First-principles data

compound  symmetry  method  remark  formation enthalpy [eV/atom]  measured
NaHgCrF₆  P4₂nm  PBE+U  -  -2.62  -
cubic strontium hafnate  Pm3̄m  RPBE  doubtful: it includes the strain energy of another functional's geometry  -3.24  SrHfO3 (Pnma): formation enthalpy = -1784 kJ/mol (298 K, Kubaschewski's thermochemical tables)
In₄PAs₂Sb  Pmm2  PET-OMAD-S (machine-learned potential)  -  -0.15  -
MgGeO₂  Cmc2₁  DFT-LDA  doubtful: it includes the strain energy of another functional's geometry  -2.00  -